magnesium-doped GaP containing 47 mol% InP, with a dopant concentration of 10^15.4 cm⁻³, grown at 600 °C and anion share 0.7 / VASP (PBEsol) / decimal logarithm of the hole number density per cubic centimetre 15.40 / thermal ionisation energy of the acceptor 0.0364 eV / supersaturation in energy terms -0.514 eV
La₃Mg₃Ni₂Au (P6̄2m), compare: mixture / PBEsol against the same mixture / formation energy with respect to competing phases (PBEsol) 9 meV per atom
Ca(PF₆)₂ (R3̄) / DFT (r2SCAN) / theoretical minimum direct band gap 8.54 eV
CaSO₄ (I4₁/a) / DFT (r2SCAN) / mean atomic volume 11 A^3/atom; vs measured: CaSO4 (Cmcm): volume = 12.76 Å³/atom (diffraction)
Hf₇Ti₄N₁₂(0001) slab (R3̄m) / DFT (r2SCAN) / surface energy 0.1 J/m²
TbNi₂Si₂ (I4/mmm), H in an interstitial position / DFT (r2SCAN) (remark: 4f moments left out) / binding energy of an extra hydrogen atom to the host lattice -0.29 eV / relaxation volume of one H interstitial 2.2 Å³ / ΔM_tot of the cell on adding one H atom 0.00 μB
2.2% tensile-strained H/Ge₁Si₃/CH3 (7.5E12 electrons/cm²) / DFT (r2SCAN) / electric-field-induced band gap shift 99 meV
ScMgAu₂(331) slab (Fm3̄m) / r2SCAN+rVV10 / surface energy 1.4 J/m²
InOCl (Pmmn) / r2SCAN+rVV10 / effective hole mass m_h* along the direction of largest mass 15.4 m₀ / splitting between the top two valence bands at the VBM 0.00 eV / smallest splitting between the lowest and next conduction bands near the conduction band minimum 2.57 eV / minimum VB1–VB2 splitting over states near the VBM 0.00 eV
Sr₂NiMnO₆ (P3̄m1) / r2SCAN+U / ΔE_f -2.2 eV per atom
Rb2Mo2O7 (C2/c) / DFT (r2SCAN) / mean atomic volume 20 A^3/atom; vs measured: Rb2Mo2O7 (Ama2): volume = 17.76 Å³/atom (293 K, diffraction)
Na₂CdCl₄ (Pbam) / DD-RSH-CAM with spin-orbit coupling / theoretical DD-RSH-CAM direct–fundamental gap difference E_g,dir − E_g 0.03 eV
LaPtCuPb₂ (P4/nmm) / DFT (r2SCAN) / ΔE_f -0.5 eV per atom
SrAl2Se4 (Cccm) / r2SCAN+rVV10 / mass density 4.09 g/cm³ / decomposition energy ΔE_d (compound minus competing phases) 6 meV per atom / E_coh 4.35 eV per atom
Pd2Pb2Ge (Cmc21) / r2SCAN+rVV10 / lowest Γ-point optical vibrational wavenumber 35 cm^-1 / frequency of the highest optical mode at q = 0 neglecting LO–TO splitting 219 cm^-1
Na2Y(CO3)2(OH) (C2/c) / DFT (r2SCAN) / net spin moment 0.0 μB/atom